Calculations on RuTi3 [Immm] (+2% (001) biaxial strain) with r2SCAN+SOC yield a density of states within about 0.2 eV of the Fermi energy of 1.016 states/eV per atom and a mean Fermi velocity ⟨vF⟩ of 2.656 10⁵ m/s.

With DFT (PBEsol), we obtain for Br3Cl2In2Tl3 [Cm] a cell volume per atom of 33.4 A^3/atom.

With r2SCAN+D4, we obtain for F3O3Rb3Te [R3] (constrained to the Cs3TeO3F3 lattice) a static dielectric constant κ of 9.3.

Calculations on AlHgInTe4 [I-4] with HLE17 yield an electron effective mass m* of 0.15 m_0.

With EAM (force field), we obtain for FeCo3Pt2 [P2/m] a cell volume per atom of 12.1 A^3/atom.

Calculations on GaTi5 [Cmmm] with mBEEF yield a cell volume per atom of 16.4 A^3/atom.

With DFT (r2SCAN), we obtain for AlNiPdTi [F-43m] (remark: without LO-TO splitting) a highest optical phonon frequency at Γ of 297 cm-1.

With hybrid DFT (HSE06), we obtain for AlCaNi3Zn [P2/m] a Debye temperature ΘD from the average sound velocity of 403.5 K.

Calculations on Cd4HgS3Te2 [R3m] with Stillinger-Weber (force field) (remark: without LO-TO splitting) yield a highest optical phonon frequency at Γ of 353 cm-1.

Calculations on Ru3Ti [Pm-3m] (constrained to the TiCo3 lattice) with MS-PBEl yield a calculated bandgap energy of 0.00 eV.

Calculations on CsInTe2 [I-4m2] with SG4 yield an elastic tensor component C13 of 14.52 GPa, an elastic tensor component C33 of 30.74 GPa, an elastic tensor component C44 of 12.90 GPa, a νH of 0.266, a polycrystalline longitudinal sound velocity of 2.664 km s⁻¹ and a transverse sound velocity vt of the polycrystalline aggregate of 1.504 km s⁻¹.

Calculations on Ba2CaO3S3Zn3 [R3] (-4.5% (0001) biaxial strain) with DD-r2SCANH yield a calculated lowest direct bandgap of 4.812 eV.

With optPBE-vdW, we obtain for Cs2Pb2Se4Sr [C2/m] (-0.5% (001) biaxial strain) a cell volume per atom of 37.5 A^3/atom.

Calculations on Ba3SeTe2 [P-3m1] with DFT (r2SCAN) yield a lowest optical phonon frequency at Γ (imaginary shown as negative) of 54.77 cm-1, a lattice thermal conductivity at 300 K, averaged over x, y and z of 4.488 W/(m K), a phonon thermal conductivity perpendicular to the c-axis at 300 K of 4.305 W/(m K), a κL,c(300 K) of 4.854 W/(m K) and a directionally averaged lattice thermal conductivity at 300 K without isotope scattering of 4.576 W/(m K).

With hybrid DFT (HSE06), we obtain for InN4Sc2Y [P4mm] (+2.25% (001) biaxial strain) a calculated lowest direct bandgap of 1.484 eV.

With DFT (r2SCAN), we obtain for Ba3O9PbSnZr [P3m1] an electron effective mass m* of 0.33 m_0.

With mBEEF, we obtain for BaNb2O6 [C2/m] a formation enthalpy of -3.16 eV atom⁻¹.

Calculations on cubic perovskite CaNbO3 [Pm-3m] with hybrid DFT (HSE06) yield a calculated bandgap energy of 0.00 eV.

With DFT (LDA), we obtain for PPdY [F-43m] a lowest optical phonon frequency at Γ (imaginary shown as negative) of 192.6 cm-1.

With optB88-vdW, we obtain for Ta5Pt3 [Cmmm] a cell volume per atom of 17.0 A^3/atom.

Calculations on Nb3Ta4 [P6/mmm] (-2.4% (0001) biaxial strain) with DFT (r2SCAN) yield a cell volume per atom of 17.9 A^3/atom.

With TPSS, we obtain for AlBaMgSn2 [I-4m2] (strained +1.5% in shear between [001] and [100]) a calculated bandgap energy of 0.00 eV.

With SCAN+rVV10, we obtain for Be2Zn4Se4STe [P1] (remark: doubtful: it includes the strain energy of another functional's geometry) a formation enthalpy of -0.74 eV atom⁻¹.

With DFT (PBEsol), we obtain for Ge3N8Zr3 [R-3m] an elastic tensor component C13 of 135.3 GPa, an elastic tensor component C33 of 372.2 GPa, an elastic tensor component C44 of 62.93 GPa, a νH of 0.336, a polycrystalline longitudinal sound velocity of 7.112 km s⁻¹ and a transverse sound velocity vt of the polycrystalline aggregate of 3.537 km s⁻¹.

Calculations on ScTiFe4 [F-43m] with LDA (VWN) (remark: doubtful) yield a total magnetic moment per atom of 0.96 μB/atom.

Calculations on AuMgNNi2 [P4/mmm] with PET-OMat-S (machine-learned potential) yield a cell volume per atom of 12.3 A^3/atom.

Calculations on K2PbSb2 [Ibam] with DFT (PBEsol) yield a formation enthalpy of -0.21 eV atom⁻¹.

Calculations on Sc2O3 [R-3] with DFT (r2SCAN) yield a lowest optical phonon frequency at Γ (imaginary shown as negative) of 194.9 cm-1, a direction-averaged optical dielectric constant of 4.190, a static refractive index n(0) averaged over directions of 2.047 and a birefringence (ne − no) of -0.131. Measurements on Sc2O3 (Ia-3) find an electronic permittivity of 4 (from n squared) and a refractive index of 1.96 (polycrystal, at 1060 nm).

Calculations on yttrium orthoniobate [F-43m] with hybrid DFT (HSE06) (remark: without LO-TO splitting) yield a highest optical phonon frequency at Γ of 979 cm-1. Measurements on YNbO4 (M fergusonite (monoclinic), C2/c) find a highest zone-centre phonon of 832 cm⁻¹ (Raman-active modes only, Raman spectroscopy).

Calculations on CdP3SbSi2Zn [P1] (P = 8 GPa) with DFT (PBEsol) yield a cell volume per atom of 19.9 A^3/atom.

With hybrid DFT (HSE06), we obtain for MoPt3 [I4/mmm] a cell volume per atom of 15.0 A^3/atom.

With hybrid DFT (HSE06), we obtain for ordered Hg0.25Zn0.75Se [Amm2] a calculated bandgap energy of 1.40 eV.